DFT results

Lu2TiWO8 (space group P2) was studied in r2SCANh, where its net magnetic moment μ equals 0.00 μB per atom.

the (1 0 2) YMoC2 surface (space group Pnma, no. 62) was studied in r²SCAN, where its vacuum work function equals 3.26 eV.

Within r²SCAN, LiCr4MoS8 (space group P2/m, no. 10) is found to have an average volume per atom of 17.3 A^3/atom.

Within r²SCAN, ZrRuGe (space group Ima2, no. 46) is found to have a net magnetic moment μ of 0.00 μB per atom.

Within r²SCAN, CeSi2 (cerium disilicide) (space group P6/mmm, no. 191) is found to have a formation energy of -0.67 eV/atom. Experiment gives CeSi2 (I41/amd) a formation enthalpy of -218 kJ/mol (298 K).

Within r²SCAN, Fe2Ir (space group I4_1/amd, no. 141) is found to have a formation energy of -0.07 eV/atom.

LiIn3I6 (space group Fm-3m, no. 225) was studied in r2SCAN+rVV10, where its ρ equals 4.92 g/cm³, its formation energy ΔE_cp relative to the most competing phases equals 116 meV per atom and its cohesive energy of the solid equals 2.44 eV/atom.

Within r²SCAN, orthorhombic lutetium fluoride is found to have a bulk elastic modulus of 80 GPa.

AgInS2 (space group R-3m) was studied in HSE, where its average volume per atom equals 20.1 A^3/atom. Measurements on it find a volume of 19.76 Å³/atom (diffraction).

Within r2SCAN+rVV10, CoSbS (cobalt antimony sulfide) (space group Pca2_1, no. 29) is found to have an average volume per atom of 16.4 A^3/atom. Experiment gives CoSbS (Pmn21) a volume of 17.15 Å³/atom (diffraction).

Sc2TiFeRu4 (space group I4_1/amd, no. 141) was studied in r²SCAN, where its ρ equals 8.32 g/cm³, its cohesive energy of the solid equals 5.77 eV/atom and its N(E_F) equals 0.527 per eV per atom.

Within r2SCAN+rVV10, Fe2Ga2S5 (space group P6_3/mmc, no. 194) is found to have a calculated band gap of 0.55 eV.

Within GGA-PBE, CaB2O4 (calcium metaborate) (space group Aea2, no. 41) is found to have a net magnetic moment μ of 0.00 μB per atom.

Within GGA-PBE, BeB6 (space group C2/m) is found to have a bulk elastic modulus of 215 GPa.

LiZrIrSn (space group F-43m, no. 216) (temperature: 300, doping: 20) was studied in a constant relaxation time in r2SCAN, where its n-type Seebeck coefficient S (CRTA, n = 10²⁰ cm⁻³, T = 300 K) equals -335 uV/K and its constant-relaxation-time thermoelectric power for 10²⁰ holes/cm³ at 300 K equals 254 uV/K.

Within r2SCAN+rVV10, Tl2HfI6 (space group P4/mnc, no. 128) is found to have a ρ of 6.38 g/cm³, a formation energy ΔE_cp relative to the most competing phases of 21 meV per atom and a cohesive energy of the solid of 3.15 eV/atom.

Within GGA-PBE, MgBeF4 (space group Cmcm, no. 63) is found to have a ρ of 2.70 g/cm³, a formation energy ΔE_cp relative to the most competing phases of 37 meV per atom and a cohesive energy of the solid of 4.99 eV/atom.

Within r²SCAN, KInSn2 (space group C2221) is found to have an average volume per atom of 32.3 A^3/atom.

Gd2AgGa3 (space group P3m1, no. 156) was studied in r²SCAN, where its bulk elastic modulus equals 77 GPa.

Within rev-vdW-DF2, ZrNF (zirconium nitride fluoride) (space group R-3m, no. 166) is found to have a ρ of 5.15 g/cm³ and a formation energy ΔE_cp relative to the most competing phases of 114 meV per atom.

wurtzite-derived Mg2SbN3 (space group Cmc2_1, no. 36) was studied in r2SCAN+rVV10, where its average volume per atom equals 13.4 A^3/atom.

Within r²SCAN, TbO(OH) (space group P21/m) is found to have a ρ of 7.12 g/cm³ and a formation energy ΔE_cp relative to the most competing phases of -27 meV per atom. In experiments on it, the density is 6980 kg/m³, or 6.98 g/cm³ (monoclinic).

Within r2SCAN+rVV10, K3SeS2 (space group Immm) is found to have a net magnetic moment μ of 0.00 μB per atom.

ZrTiAs (space group P-62m) was studied in GGA-PBEsol, where its formation energy equals -1.04 eV/atom.

Within r²SCAN, LuVB4 (space group Cmmm, no. 65) is found to have a ρ of 7.78 g/cm³, a formation energy ΔE_cp relative to the most competing phases of -15 meV per atom, a cohesive energy of the solid of 6.42 eV/atom and a N(E_F) of 0.15 per eV per atom.

Within HSE, Li3YI6 (space group C2) is found to have a calculated band gap of 4.06 eV.

Cu3PtTe2I3 (space group P-3m1) was studied in r2SCAN+rVV10, where its ρ equals 7.17 g/cm³, its formation energy ΔE_cp relative to the most competing phases equals 12 meV per atom, its cohesive energy of the solid equals 3.36 eV/atom and its N(E_F) equals 0.31 per eV per atom.

NaLu5C2O4 (space group C2/m) was studied in r²SCAN, where its formation energy equals -2.34 eV/atom.

Ba2EuMg3Ag3 (space group Amm2, no. 38) was studied in GGA-PBE, where its net magnetic moment μ equals 0.00 μB per atom.

K3Mg4H12 (space group Im-3m, no. 229) was studied in r²SCAN, where its average volume per atom equals 13.1 A^3/atom.

Within r²SCAN, LiMn2Sb2 (space group P-4m2, no. 115) is found to have an average volume per atom of 25.8 A^3/atom.

CsCu2H3 (space group Cmcm, no. 63) was studied in HSE, where its calculated direct band gap equals 2.64 eV.